Calculated properties

- chalcopyrite-ordered Ga2SbAs: r2SCAN with spin–orbit coupling (remark: The undoped crystal's own electrons and holes change the coefficient by 10 μV/K or more up to 10¹⁸ per cm³ at 900 K, and the second set's often at heavier doping and lower temperature too. Those values hang on the gap, and on giving electrons and holes the same relaxation time. r2SCAN usually makes a gap too narrow. HSE06 gives these bands a gap of 0.97 eV) undoped electrical conductivity over relaxation time along the a axis at room temperature 1.6e-05 ×10¹⁸ per Ω m s, undoped electrical conductivity over relaxation time along the a axis at 600 K 0.011 ×10¹⁸ per Ω m s, undoped electrical conductivity over relaxation time along the a axis at 900 K 0.13 ×10¹⁸ per Ω m s, undoped conductivity σ along lattice vector c divided by scattering time τ at room temperature 1.7e-05 ×10¹⁸ per Ω m s, undoped conductivity σ along lattice vector c divided by scattering time τ at 600 K 0.011 ×10¹⁸ per Ω m s, undoped conductivity σ along lattice vector c divided by scattering time τ at 900 K 0.13 ×10¹⁸ per Ω m s
- GeO2 in I-4m2: r²SCAN avg. on-site spring constant k of Ge 614 N/m, avg. on-site spring constant k of O 315 N/m
- tetragonal Hf2Ni2AlSb in I-42d, p-type carriers: r2SCAN with spin–orbit coupling (remark: The undoped crystal's own electrons and holes change the coefficient by 10 μV/K or more up to 10¹⁹ per cm³ at 600 K and up to 10²⁰ at 900 K, and the second set's often at heavier doping and lower temperature too. Those values, of which some even have their sign reversed, hang on the gap, and on giving electrons and holes the same relaxation time. HSE06 gives these bands a gap of 0.59 eV) maximum power factor divided by relaxation time at room temperature 21 ×10¹⁰ W/(m K² s), maximum power factor divided by relaxation time at 600 K 39 ×10¹⁰ W/(m K² s), maximum power factor divided by relaxation time at 900 K 43 ×10¹⁰ W/(m K² s)
- orthorhombic Mg4Te3S in Pmm2: r2SCAN+rVV10 and r2SCAN mean LO phonon frequency ωLO 40 meV
- orthorhombic Ca2HfS4 in Cmmm, temperature: 300 K: r²SCAN κ_lat 5.7 W m-1 K-1, lattice contribution to thermal conductivity in the isotopically pure limit 5.8 W m-1 K-1, κ_lat (grain size 100 nm) 4.0 W m-1 K-1, lattice component of thermal diffusivity 3.8 mm²/s, constant-volume volumetric heat capacity ρc_v 1.52 MJ/(m³ K), Cv-weighted anharmonic phonon linewidth as % of frequency 1.8
- MgCdS2 in P-4m2: r²SCAN ΔHf -1.22 eV per atom
- alpha-MnS in Fm-3m: r²SCAN V/N 17.2 Å³/atom [experiment: volume = 17.82 Å³/atom (diffraction)]
- tetragonal Cs3ZnH5 in I4/mcm, p-type carriers: r2SCAN with spin–orbit coupling thermopower S with 1e+18 carriers/cm³ at 600 K 560 μV/K, thermopower S with 1e+19 carriers/cm³ at 600 K 363 μV/K, thermopower S with 1e+20 carriers/cm³ at 600 K 179 μV/K, thermopower S with 1e+21 carriers/cm³ at 600 K 60 μV/K